Calculated properties

HSE06 predicts that ScWO4 (C2/m) has a theoretical direct band gap of 2.08 eV.

PBEsol predicts that ScC (R3̄c) has a net spin moment of 0.0 μB/atom.

r²SCAN predicts that CdF2 (P42/mnm) (temperature: 300) has a largest eigenvalue of κ_lat (r2SCAN, phonon BTE, T = 300 K) of 3.17 W/(m·K), an isotropic average of the lattice thermal conductivity tensor at 300 K without isotopic disorder (phonon Boltzmann equation, r2SCAN meta-GGA) of 2.74 W/(m·K), a four-phonon (4ph) share of scattering among the phonons responsible for heat transport at 300 K from the Peierls–Boltzmann equation in r2SCAN of 23.8 %, a κ-weighted median phonon MFP (r2SCAN, BTE, 300 K) of 5.7 nm, a κph,a (300 K, r2SCAN BTE) of 2.51 W/(m·K) and a b-axis κl at T = 300 K obtained by solving the BTE with the r²SCAN functional of 2.51 W/(m·K). In experiments on CdF2 (Fm-3m), the thermal conductivity is 4.4 W/(m K) (300 K, steady-state longitudinal heat flow).

r²SCAN predicts that LaRh2B2 (Fddd) has a mass per unit volume of 8.06 g/cm^3, an energy above the lowest-energy combination of other phases of -9 meV per atom, an E_coh of 6.20 eV/atom and a D(EF) of 0.38 per eV per atom.

r2SCAN+rVV10 predicts that CsK₈Br(103) surface (I4/mmm) (remark: perhaps lowered by a distortion) has a surface energy σ of 0.2 J/m2.

HSE06 gives NaGe₃N₄ (Aea2) a theoretical direct band gap of 3.69 eV.

r²SCAN gives Mo₄C₁₅O₃N₄Cl₈ (Amm2) a lowest principal plasma energy of 0.25 eV, a middle principal plasma frequency normalised by the highest of 0.49, a solar absorptance of a flat surface of 61 %, a visible light transmittance of a film 10 nm thick of 92 %, a −ε1/ε2 at 633 nm of 0.00 and a reflectance at 633 nm of 33 %.

r2SCAN+U predicts that SrCr2VO6 (Cmc21) has a G-modulus of 56 GPa and a modulus of elasticity of 144 GPa.

r2SCAN+U predicts that Mg₄VO₅ (P3̄m1) has a volume per atom of 9 Å³/atom.

r2SCAN+D3 predicts that NaBaAsSe₃ (P3̄) has a mass per unit volume of 4.48 g/cm^3 and an energy above the lowest-energy combination of other phases of 34 meV per atom.

HSE06+D3 gives SnO2 (Pbca) a theoretical VBM–CBM gap of 2.8 eV. In experiments on SnO2 (P42/mnm), the band gap is 3.6 eV (n-type).

r2SCAN+rVV10 gives the (100) surface of CdZrSnS4 (Imma) a surface energy σ of 0.3 J/m2.

r²SCAN predicts that Y₃AlO (Pm3̄m) (spin-orbit: if heavy) has an ω_log of 18.1 meV, a clean-limit λL (r2SCAN, SOC-corrected where applicable) of 59 nm, a clean-limit coherence length (r2SCAN, with any SOC correction) of 686 nm and a λep⟨(ħω)²⟩ in r²SCAN, including any correction for spin–orbit coupling of 261 meV².

QSGW with the vertex predicts that 1T-HfS2 (P-3m1) has a fundamental gap from vertex-corrected quasiparticle self-consistent GW of 1.94 eV and a minimum direct band gap from QSGW with vertex corrections of 2.94 eV. When HfS2 (P-3m1) is measured, the band gap is 2.0 eV (indirect).

r2SCAN+rVV10 predicts that Ge₄Re₃Te₃(110) surface (Im3̄m) has a surface energy σ of 1.4 J/m2.

HSE06 gives ScOF (P21/m) (temperature: 300) a lattice part of the thermal conductivity parallel to c at 300 K (Boltzmann transport theory, HSE06 hybrid DFT) of 9.96 W/(m·K).

Boltzmann equation in PET-MAD, on a structure that the potential relaxed and DFT didn't predicts that CuIn₂PS₂ (Cmc2₁) (temperature: 300) has a direction-averaged lattice thermal conductivity at 300 K from the phonon BTE with a machine-learning interatomic potential of 6.11 W/(m·K), a largest principal value of the lattice thermal conductivity tensor at 300 K (machine learning interatomic potential, phonon BTE) of 7.13 W/(m·K), a lowest directional lattice thermal conductivity at 300 K from the Boltzmann transport equation with a machine-learning interatomic potential of 4.97 W/(m·K), a ratio of maximum to minimum directional lattice thermal conductivity at 300 K from the Boltzmann transport equation with a machine learning interatomic potential of 1.43, an average lattice thermal conductivity without isotope scattering at 300 K from the Boltzmann transport equation with a machine-learned interatomic potential of 6.13 W/(m·K) and a MLIP-BTE average phonon linewidth normalized by frequency at 300 K of 2.29 %.

HSE06 gives LiSbO₂ (Pbcn) a theoretical direct band gap of 4.41 eV.

HSEsol predicts that InGa₂Al₂Sb₅ (C2) has an E_f of -0.2 eV/atom.

PBEsol gives Sc₇As₅Te₂ (R3̄m) a volume per atom of 21 Å³/atom.

r²SCAN gives Sr₃AuSn₃ (C2/m) an E_f of -0.8 eV/atom.

DD-r2SCANH with spin-orbit coupling gives KTlGa2Te3 (C2/m) a theoretical VBM–CBM gap of 1.4 eV.

r²SCAN gives Sn₃RuS₄ (P6₃mc) a mass per unit volume of 4.78 g/cm^3 and an E_coh of 3.98 eV/atom.

r²SCAN predicts that NaZn₉Ga₂ (I4₁/amd) has a theoretical VBM–CBM gap of 0.0 eV.

r²SCAN gives D022 TaNi₃ an E_f of -0.3 eV/atom.

r²SCAN predicts that the (110) surface of NH4WO3 (P-4m2) has a surface energy σ of 0.8 J/m2.

Boltzmann equation in PET-MAD, on a structure that the potential relaxed and DFT didn't gives Cs8SnSb4 (Fd-3m) (temperature: 300) a direction-averaged lattice thermal conductivity at 300 K from the phonon BTE with a machine-learning interatomic potential of 0.38 W/(m·K), a largest principal value of the lattice thermal conductivity tensor at 300 K (machine learning interatomic potential, phonon BTE) of 0.38 W/(m·K), a lowest directional lattice thermal conductivity at 300 K from the Boltzmann transport equation with a machine-learning interatomic potential of 0.38 W/(m·K), a ratio of maximum to minimum directional lattice thermal conductivity at 300 K from the Boltzmann transport equation with a machine learning interatomic potential of 1.00, an average lattice thermal conductivity without isotope scattering at 300 K from the Boltzmann transport equation with a machine-learned interatomic potential of 0.38 W/(m·K) and a MLIP-BTE average phonon linewidth normalized by frequency at 300 K of 4.40 %.

r²SCAN gives Au7InGa3Rh3O14 (P-3) a κph,a (300 K, r2SCAN BTE) of 11.02 W/(m·K), a b-axis κl at T = 300 K obtained by solving the BTE with the r²SCAN functional of 11.02 W/(m·K), a κph ∥ c (300 K, BTE, r2SCAN) of 17.42 W/(m·K), a κ-weighted median phonon MFP (r2SCAN, BTE, 300 K) of 108.4 nm, an isotropic average of the lattice thermal conductivity tensor at 300 K without isotopic disorder (phonon Boltzmann equation, r2SCAN meta-GGA) of 13.18 W/(m·K) and a four-phonon (4ph) share of scattering among the phonons responsible for heat transport at 300 K from the Peierls–Boltzmann equation in r2SCAN of 15.9 %.

r2SCAN+rVV10 gives LiBiTe2 (I41/amd) a net spin moment of 0.0 μB/atom.

r2SCAN+rVV10 predicts that P₂S₃(001) surface (P2/c) has an ionization potential of 6.2 eV.

r2SCAN+U predicts that Cu₂MoO₄ (P1̄) has an E_f of -1.3 eV/atom.

HSE06 predicts that KZr₂Ni₂Bi₃ (P3̄m1) has a theoretical VBM–CBM gap of 0.0 eV.